According to hybrid DFT (HSE06), Ag3 Al2 Ga1 Se6 (space group C2, #5) has a calculated energy gap of 1.50 eV. According to HSEsol, NbAl (space group P21/m) (on the lattice of VAl) has a calculated energy gap of 0.00 eV. According to HSE06+D3(BJ), divanadium pentasulfide (space group P2_1/m, #11) (biaxial ε_∥ = +0.5%, (001) plane) has a calculated energy gap of 0.47 eV. According to DFT-PBEsol, VP (space group P-6m2) has a calculated energy gap of 0.00 eV. At the DFT (r2SCAN) level, AuAlS2 (space group P2/c) (+2.25% uniaxial strain along [001], other dimensions held) shows a calculated energy gap of 1.12 eV. According to DFT (r2SCAN), T2-MgAl2C2 has a calculated energy gap of 2.12 eV. According to DFT (r2SCAN), NaGaH4 (space group F-43m) has a calculated energy gap of 4.94 eV. According to hybrid DFT (HSE06), LaLuSbBi (space group Cm) has a calculated energy gap of 0.00 eV. At the DFT (r2SCAN) level, Ca1 Ge1 Rh3 Sn1 (space group P-6m2, #187) shows a calculated energy gap of 0.00 eV. At the N12 level, N2 Sc1 Y1 (space group Pmmn, #59) (biaxial ε_∥ = +0.75%, (001) plane) shows a calculated energy gap of 0.00 eV. According to hybrid DFT (HSE06), In4 N3 Sb1 (space group P-43m, #215) has a calculated energy gap of 0.00 eV. At the PBEsol+DMFT level, Ru2Rh (space group P63/mmc) shows a calculated energy gap of 0.00 eV. According to hybrid DFT (HSE06), Ca1 In4 O8 Sr1 (space group F-43m, #216) (lattice fixed to that of SrCaSc4O8) has a calculated energy gap of 3.82 eV. At the SCAN level, As2 Ba1 O8 Zr1 (space group P-3, #147) shows a calculated energy gap of 4.62 eV. According to GW (G0W0 from LDA), 2H delafossite silver aluminum oxide has a calculated energy gap of 2.80 eV. Experimentally, AgAlO2 (β, cristobalite type) has a band gap of 2.83 eV. At the hybrid DFT (HSE06) level, Cu1 La3 Se7 Sn1 (space group P6_3, #173) (-4.5% strain applied along the [11-20] axis) shows a calculated energy gap of 2.03 eV. According to hybrid DFT (HSE06), Ca2 Ir1 La2 (space group P4/mmm, #123) has a calculated energy gap of 0.00 eV. According to vdW-DF3-opt1, Re1 S1 Se1 (space group F-43m, #216) has a calculated energy gap of 0.43 eV. In experiments on Re1 S1 Se1 (alloy, P-1), the optical gap is 1.39 eV (exciton peak in optical absorption). At the DFT-PBEsol level, Cu2 Nb1 Pt1 (space group P4/mmm, #123) shows a calculated energy gap of 0.00 eV. According to hybrid DFT (HSE06), Co1 Ir1 Mg1 Zr1 (space group F-43m, #216) (biaxial ε_∥ = +3%, (110) plane) has a calculated energy gap of 0.00 eV. At the hybrid DFT (HSE06) level, Fr2 K6 Se1 Te3 (space group Fmm2, #42) shows a calculated energy gap of 2.38 eV. At the DFT-PBEsol level, Cs2KZrOF5 (space group I4mm) shows a calculated energy gap of 5.07 eV. According to r2SCANh, Ag1 P1 Sn1 (space group R3m, #160) has a calculated energy gap of 1.57 eV. According to hybrid DFT (HSE06), Hf2WN (space group Immm) has a calculated energy gap of 0.00 eV. At the B1WC level, Fr1 H1 Pd1 (space group Cmcm, #63) shows a calculated energy gap of 2.04 eV. According to HISS, Mo1 Pt4 Ta1 (space group Pmmm, #47) has a calculated energy gap of 0.00 eV. According to hybrid DFT (HSE06), B1 In3 P4 (space group Pmm2, #25) has a calculated energy gap of 1.10 eV. At the hybrid DFT (HSE06) level, C1 Si1 Ta2 (space group R-3m, #166) shows a calculated energy gap of 0.00 eV. At the hybrid DFT (HSE06) level, Ba1 Bi1 F1 Zn1 (space group P4/nmm, #129) shows a calculated energy gap of 0.00 eV. At the DFT-PBEsol level, indium tantalate (space group Cmmm, #65) (uniaxial strain ∥ [100]: +2%, transverse dimensions constant) shows a calculated energy gap of 2.31 eV. At the DD-r2SCANH level, Ca1 O9 Sr3 Ta2 (space group P-3m1, #164) shows a calculated energy gap of 6.03 eV. According to HISS, Al8 As5 Sb3 (space group R3m, #160) has a calculated energy gap of 1.45 eV.